{"compound": "LuAuTe₂", "space_group": "R3̄m, no. 166", "method": "PET-OMat-S (machine-learned potential)", "remark": "without LO-TO splitting", "highest zone-center phonon [cm⁻¹]": 194}
{"compound": "ordered GaP₀.₂₅As₀.₅Sb₀.₂₅", "space_group": "I4̄, no. 82", "system": "under uniaxial strain of -3% in the [110] direction, other dimensions fixed", "method": "SevenNet-0 (machine-learned potential)", "lowest optical phonon at the zone centre (negative if imaginary) [cm⁻¹]": 71.47}
{"compound": "Lu2InSn3O6", "space_group": "C2/m", "method": "PBEsol", "volume [Å³ per atom]": 16}
{"compound": "HfSi", "space_group": "Cmcm, no. 63", "method": "LDA", "density of states within about 0.2 eV of the Fermi level [states/eV per atom]": 0.246, "mean Fermi velocity [10⁵ m/s]": 5.537}
{"compound": "TaWMo4", "space_group": "C2/m", "method": "r²SCAN", "density [g/cm³]": 12.93, "mean distance to the nearest neighbour [Å]": 2.730, "mean distance from Ta to its 8 nearest neighbours [Å]": 2.771}
{"compound": "LiScNiSi", "space_group": "F4̄3m, no. 216", "method": "rev-vdW-DF2", "theoretical smallest direct gap [eV]": 1.047}
{"compound": "Al₃B₄N₇", "space_group": "R3m, no. 160", "method": "PBEsol+D3(BJ)", "remark": "doubtful: it includes the strain energy of another functional's geometry", "formation energy [eV per atom]": -1.3}
{"compound": "Lu₂RuAgC", "space_group": "P4/mmm, no. 123", "method": "PBEsol+SOC", "remark": "doubtful: it includes the strain energy of another functional's geometry", "formation energy [eV per atom]": -0.4}
{"compound": "NiTa", "space_group": "P4/nmm, no. 129", "method": "LDA", "volume [Å³ per atom]": 14}
{"compound": "ordered In₀.₅Al₀.₅P₀.₅Sb₀.₅", "space_group": "Pmm2, no. 25", "method": "r²SCAN", "remark": "without LO-TO splitting", "highest zone-center phonon [cm⁻¹]": 364}
{"compound": "SrBiSbSnO₆", "space_group": "R3, no. 146", "method": "PBEsol", "formation energy [eV per atom]": -1.7}
{"compound": "PbGeO₄", "space_group": "P2₁/c, no. 14", "method": "MACE-MPA-0 (machine-learned potential)", "volume [Å³ per atom]": 11}
{"compound": "Sr₂Ag₂AsPO₈", "space_group": "Amm2, no. 38", "method": "r²SCAN", "highest zone-centre vibration of the computed cell [cm⁻¹]": 1018, "energy of mixing from SrAgAsO4 and SrAgPO4 in the Cmcm structure [meV/atom]": 3.475}
{"compound": "PdAgO₂", "space_group": "Pmmm, no. 47", "system": "+1% (001) biaxial strain", "method": "PBEsol+DMFT", "largest lasting moment of a d shell in the paramagnet [μB]": 0.010, "largest instantaneous moment of a d shell [μB]": 0.869, "mass enhancement of the quasiparticles": 1.017}
{"compound": "Ti₃Ni₂Ga", "space_group": "P4/mmm, no. 123", "method": "WC", "density of states within about 0.4 eV of the Fermi level [states/eV per atom]": 1.070}
{"compound": "ordered GeS₀.₈Se₀.₂", "space_group": "R3̄m, no. 166", "method": "HISS+SOC", "remark": "doubtful", "electron effective mass [electron masses]": 0.11}
{"compound": "Ti₂CuAl₃", "space_group": "P3m1, no. 156", "method": "MS-PBEl", "density of states within about 0.2 eV of the Fermi level [states/eV per atom]": 0.601}
{"compound": "galena (PbS)", "space_group": "Fm-3m", "method": "LDA", "remark": "without LO-TO splitting", "highest zone-center phonon [cm⁻¹]": 76, "lab value": "highest zone-centre phonon = 65 cm⁻¹ (at 300 K)"}
{"compound": "AgSn₂", "space_group": "Pnnm, no. 58", "method": "PBEsol", "volume [Å³ per atom]": 25}
{"compound": "Nb₃RuN₄", "space_group": "P3̄m1, no. 164", "method": "PET-MAD-S 1.6 (machine-learned potential)", "volume [Å³ per atom]": 11}
{"compound": "PtRhCu₂", "space_group": "Cmmm, no. 65", "method": "r²SCAN", "density of states within about 0.2 eV of the Fermi level [states/eV per atom]": 1.359, "mean Fermi velocity [10⁵ m/s]": 2.833, "Drude plasma energy (mean over directions) [eV]": 6.108, "resistivity times mean free path, ρλ (mean over directions) [10⁻¹⁶ Ω m²]": 6.052}
{"compound": "ordered CuAlSe₁.₅S₀.₅", "space_group": "C2, no. 5", "method": "HSE06", "formation energy [eV per atom]": -0.9}
{"compound": "TiMo₂TaSi₄", "space_group": "Pmm2, no. 25", "system": "+3% axial strain in the [010] direction", "method": "HISS", "density of states within about 0.2 eV of the Fermi level [states/eV per atom]": 0.287, "energy relative to the unstrained cell [meV/atom]": 11.98, "uniaxial stress, positive in tension [GPa]": 9.319}
{"compound": "SnGe₄C", "space_group": "I4̄m2, no. 119", "method": "r²SCAN+rVV10", "remark": "doubtful: it includes the strain energy of another functional's geometry", "formation energy [eV per atom]": 0.5}